Simulation summary

Co15V2Zr2 (R-3m) | DFT-r2SCAN | volume 12.2 Å³ per atom
NiNaK2F6 (I4/mmm) | r²SCAN+U | Bader partial charge averaged over K sites 0.90 e | Bader partial charge averaged over Na sites 0.90 e | Bader partial charge averaged over Ni sites 1.74 e | Bader partial charge averaged over F sites -0.74 e
Zn3Pd12W (P4/mmm) | DFT-r2SCAN | Vzz(W) 1.90 ×10²¹ V/m² | W quadrupolar asymmetry parameter ηQ 0.00
Cs3InSb2 (Ibam) | r²SCAN+rVV10 | VB1–VB2 splitting 0.02 eV
SnPtRhTi (I-4m2) | DFT-r2SCAN | Rh–Sn nearest-neighbor distance 2.80 angstrom | Ti–Pt nearest-neighbor distance 2.80 angstrom | Ti–Rh nearest-neighbor distance 2.80 angstrom
Ga7Pt4Ca3 (C2/m) | DFT-r2SCAN | spectral width of the indefinite-permittivity range 0.00 eV | mean imaginary dielectric constant ε₂ due to interband transitions at wavelengths of 800 to 2500 nm 52
CrMgSi2O6 (P2_1/c) | DFT-HSE06 | theoretical direct gap Eg^dir 3.27 eV
Sr2AsI (R-3m) | r²SCAN+rVV10 | Bader partial charge averaged over Sr sites 1.44 e | Bader partial charge averaged over As sites -2.03 e | Bader partial charge averaged over I sites -0.86 e
strontium manganese trioxide (C2/c) | DFT-HSE06 | max abs(m) in Mn atomic spheres 2.56 μ_B; vs expt.: SrMnO3 (Pm-3m): ordered moment = 2.6 μB (for Mn, 77 K, neutron diffraction)
GaNiMg2Ba (P4/mmm) | DFT-r2SCAN | C11 117 GPa | C12 7.7 GPa | C13 9.6 GPa | C33 141 GPa | C44 23.5 GPa | C66 21.0 GPa
Au6Sr2SiAs (Pmmn) | DFT-r2SCAN | Au 5d electron count per atom (filled states) 9.7 | band center ε_5d − EF of occupied Au states -4.87 eV | Si 3p electron count per atom (filled states) 3.3 | band center ε_3p − EF of occupied Si states -4.20 eV | As 4s electron count per atom (filled states) 1.8 | band center ε_4s − EF of occupied As states -11.67 eV
Ca2NiCuN (P4/mmm) | DFT-r2SCAN | ε2^inter(0.5 eV) 32 | ε2^inter(0.75 eV) 25 | ε2^inter(1 eV) 16 | ε2^inter(1.25 eV) 12 | ε2^inter(1.5 eV) 13 | ε2^inter(2 eV) 12
Y4IrSe2S (Imma) | DFT-r2SCAN | volume 23.8 Å³ per atom
PuTe3 (Cmcm) | r²SCAN+rVV10 | average QTAIM atomic volume of Pu 21.7 Å^3 | average QTAIM atomic volume of Te 33.4 Å^3
CmIr3P (I4mm) | DFT-r2SCAN | Ir–P nearest-neighbor distance 2.23 angstrom | Cm–Ir nearest-neighbor distance 2.95 angstrom
Bi2ZnZr6 (P-62m) | DFT-r2SCAN (remark: metallic, and in good metals electrons carry most of the heat) | electronic part of the thermal conductivity at 300 K derived from the electrical resistivity via the W–F law 17 W/(m K) | B/G ratio 1.85 | longitudinal acoustic velocity 4.71 km s⁻¹ | shear wave velocity 2.64 km s⁻¹ | mean sound speed 2.94 km s⁻¹ | θD 309 K | lower limit of lattice thermal conductivity 0.69 W/(m K)
AgCaSF (P4/nmm) | r²SCAN shifted to the HSE06 gap | refractive index perpendicular to the c axis at 589 nm 2.43 | refractive index along the c axis at 589 nm 2.40
PdBaGe2Si (I4mm) | DFT-r2SCAN | G-modulus 41.9 GPa | tensile modulus 107 GPa | Poisson's ratio ν 0.28 | crystal density 6.58 g/cc | modulus of hydrostatic compression 80.1 GPa | universal anisotropy 0.13
ZrHf2ScN4 (P2/m) | DFT-r2SCAN | G-modulus 177 GPa | tensile modulus 432 GPa | Poisson's ratio ν 0.22 | crystal density 9.79 g/cc | modulus of hydrostatic compression 258 GPa | universal anisotropy 0.13
ordered La3SbSe1.5S0.5 (C2/m) | r²SCAN+rVV10 | La–S nearest-neighbor distance 2.98 angstrom | La–Se nearest-neighbor distance 3.04 angstrom | La–Sb nearest-neighbor distance 3.15 angstrom
cobaltous iodate (P2_1) | DFT-r2SCAN | Bader partial charge averaged over Co sites 1.48 e | Bader partial charge averaged over I sites 2.70 e | Bader partial charge averaged over O sites -1.15 e
Fe2LaGeP (I4mm) | DFT-r2SCAN | logarithmic volume derivative of the magnetic moment 1.00 | modulus of hydrostatic compression 81.6 GPa
VMg2O3 (P-3m1) | r²SCAN+U | density-of-states mass of conduction electrons 0.39 m0 | CB effective density of states at 300 K 6.1e+18 cm⁻³ | spacing of the two lowest conduction bands in the spin channel of the CBM 0.99 eV | effective mass of holes 6.6 m0 | m*_DOS,h 11 m0 | effective density of states for holes at T = 300 K 9.8e+20 cm⁻³
CeCI (C2/m) | r²SCAN+rVV10 | total magnetic moment per atom 0.00 Bohr magnetons per atom